Simulation summary

Within HSE06 hybrid DFT, Ca2VO3 in C2/m is found to have an average volume per atom of 12 Å^3/atom.
Within r2SCAN meta-GGA, the magnesium zinc iridium fluoride Mg₈ZnIr₇F₄₈ in R-3 is found to have an average volume per atom of 12 Å^3/atom.
Within r2SCAN meta-GGA, the zirconium nickel silicide ZrNi₂Si₂ in P4/nmm (spin polarization neglected) is found to have an average volume per atom of 14 Å^3/atom. When ZrNi2Si2 (I4/mmm) is measured, the volume is 13.61 Å³/atom (diffraction).
Within r2SCAN meta-GGA, Zr15NbO32 in P1 is found to have an average volume per atom of 12 Å^3/atom.
Within r2SCAN meta-GGA, the titanium germanide Ti₆Ge₅ in Ibam is found to have an average volume per atom of 16 Å^3/atom. In experiments on Ti6Ge5 (Ibam), the volume is 16.00 Å³/atom (diffraction).
the platinum indium antimonide Pt₃In₂Sb in Cmcm was studied in r²SCAN+rVV10, where its average volume per atom equals 20 Å^3/atom.
TaPd intermetallic in P4/nmm was studied in r2SCAN meta-GGA, where its average volume per atom equals 16 Å^3/atom.
Within r2SCAN meta-GGA, the yttrium vanadium oxide YV₃O₉ in C222₁ is found to have an average volume per atom of 15 Å^3/atom.
Within HSE06+D3, the potassium tin selenide K₂SnSe₃ in P-1 is found to have an average volume per atom of 31 Å^3/atom.
double perovskite strontium zinc tungstate in P2₁/c was studied in r²SCAN+rVV10, where its average volume per atom equals 12 Å^3/atom. Measurements on it find a volume of 12.52 Å³/atom (diffraction).
AlSbI₆ in P2₁/m was studied in r²SCAN+rVV10, where its average volume per atom equals 50 Å^3/atom. Measurements on AlSbI6 (C2/m) find a volume of 43.04 Å³/atom (diffraction).
Within r2SCAN meta-GGA, the zirconium rhodium phosphide ZrRhP in Pnma is found to have an average volume per atom of 15 Å^3/atom.
the niobium telluride Nb₃Te₂ in I4/mmm was studied in r²SCAN+rVV10, where its average volume per atom equals 23 Å^3/atom.
SrMg intermetallic in Pm-3m (spin polarization neglected) was studied in r2SCAN meta-GGA, where its average volume per atom equals 37 Å^3/atom.
Within HSE06 hybrid DFT, SrAg₂SiSe₄ in I222 is found to have an average volume per atom of 25 Å^3/atom.
Within r²SCAN+U, olivine-type lithium manganese arsenate is found to have an average volume per atom of 12 Å^3/atom.